Simulation summary

P substituting for O (site 3 of 3) in Ba3Zr2O7 (I4/mmm) (1 in 14) was studied in LDA (remark: doubtful), where its total magnetization of the cell equals 0.333 Bohr magnetons and its maximum spin magnetic moment on a single atom equals 0.159 Bohr magnetons.
Within GGA-PBEsol, an atomically thin sheet of 1T-TiSSe (1-layer) is found to have a total DOS at the Fermi energy of 0.281 states/eV per atom.
The (11-20) surface of GeSi2C2Sn (P3m1) (7.0 Å film) was studied in GGA-PBE, where its vacuum work function equals 4.68 eV.
hexagonal SiGeO₄ (P6₃) was studied in GGA-PBE, where its ρ equals 2.679 g cm⁻³, its mean NN distance equals 1.645 Å, its unit cell dimension a equals 5.133 Å, its cell length c equals 8.949 Å, its average distance from Si to its 4 nearest neighbors equals 1.630 Å and its average distance from Ge to its 4 nearest neighbors equals 1.748 Å.
Within r²SCAN, a neutral vacant B site in monoclinic NaMgBO₃ (C2/c) (supercell of 36 atoms) is found to have a total magnetization of the cell of 3 Bohr magnetons and a maximum spin magnetic moment on a single atom of 0.884 Bohr magnetons.
Experimentally, undoped MgGeO3 (Pbca) has an optical gap of 5.68 eV (polycrystal, 295 K, diffuse reflectance). Within PW91, a neutral vacant O site in ilmenite-type MgGeO₃ (R-3) (supercell of 40 atoms) is found to have a calculated largest eigenvalue gap in the neighborhood of the Fermi level of 2.611 eV and a calculated energy gap between occupied and unoccupied states of 2.611 eV.
Within LDA, an atomically thin sheet of MoSTe (remark: doubtful) is found to have a valence band maximum below the vacuum level of 4.73 eV.
Within GGA-PBEsol, the (001) surface of ZnWO4 (P2/c) (7.4 Å film) is found to have a calculated band gap of 2.04 eV.
Within mBJ, a neutral Sr vacancy in cubic SrF2 (Fm-3m) (24-atom cell) is found to have a total magnetization of the cell of 2 Bohr magnetons and a maximum spin magnetic moment on a single atom of 0.250 Bohr magnetons.
Within LDA, a neutral vacant Si site (site 2 of 4) in trigonal TaSi₄C₅ (P3m1) (supercell of 40 atoms) is found to have an average DOS within approximately ±0.4 eV of the Fermi level of 0.243 states/eV per atom.
Within vdW-DF-cx, the (010) surface plane of monoclinic Cs₂KRbS₆ (Cm) (7.6-Å-thick slab) is found to have an E_vac − E_CBM of 2.28 eV.
Within GGA-PBEsol, monoclinic Hg₃Sn (C2/m) is found to have an average volume per atom of 24.2 Å3/atom.
The (100) surface plane of tetragonal Co₂HfSi₂ (I4/mmm) (3.7-Å-thick slab) was studied in GGA-PBE, where its average DOS within approximately ±0.2 eV of the Fermi level equals 0.831 states/eV per atom.
Within LDA, the (101) surface plane of tetragonal CuBi₂ (I4/mcm) (11.0-Å-thick slab) is found to have a vacuum work function of 4.30 eV.
Within WC, vanadium on the Zr site in tetragonal ZrO₂ (site fraction 1/8) is found to have a total magnetization of the cell of 1 Bohr magnetons and a maximum spin magnetic moment on a single atom of 0.744 Bohr magnetons.
A neutral native Ga interstitial in trigonal In₃GaSe₄ (P3m1) (32-atom supercell, referenced to the pure elements) was studied in PBE+D3(BJ) (remark: doubtful), where its formation energy equals 1.09 eV.
The (110) surface plane of tetragonal Pb₄CdTe₅ (I4/m) (14.2-Å-thick slab) was studied in r²SCAN, where its valence band maximum below the vacuum level equals 4.67 eV.
Experiment gives Ag (Fm-3m) a mean surface energy of 1.14 J/m² (crystal-vapor). The (001) surface of Ag (Fm-3m) (12.4 Å film) was studied in RPBE+D3 (remark: doubtful: it includes the strain energy of another functional's geometry), where its E_surf equals 1.29 J m⁻².
Neutral Te on the Se site (next to 6 Sb) in rhombohedral ScSbSe₂Te (R3m) (30-atom supercell, referenced to the pure elements) was studied in optB88-vdW (remark: doubtful: it includes the strain energy of another functional's geometry), where its formation energy equals 0.81 eV.
orthorhombic Ni₄As₃Bi (Pmm2) was studied in GGA-PBE, where its average volume per atom equals 15.9 Å3/atom.
Within PBE+D3, a neutral Zn-on-Te antisite in wurtzite ZnTe (P63mc) (36-atom cell) (remark: doubtful) is found to have a total magnetization of the cell of 0.500 Bohr magnetons and a maximum spin magnetic moment on a single atom of 0.177 Bohr magnetons.
monoclinic LuVS₆ (Pm) was studied in PBE+D3(BJ), where its unit cell dimension a equals 4.994 Å, its unit cell dimension b equals 3.369 Å, its cell length c equals 9.034 Å, its ρ equals 4.602 g cm⁻³, its mean NN distance equals 2.276 Å and its lattice parameter β (conventional cell) equals 96.87 °.
The (001) surface plane of monoclinic CoNiAl₂ (P2₁) (4.6-Å-thick slab) was studied in r²SCAN (remark: doubtful: it includes the strain energy of another functional's geometry), where its E_surf equals 2.05 J m⁻².
Within GGA-PBE, S on the F site in rhombohedral AgHF₂ (R-3m) (site fraction 1/16) is found to have a total magnetization of the cell of 0.998 Bohr magnetons and a maximum spin magnetic moment on a single atom of 0.145 Bohr magnetons.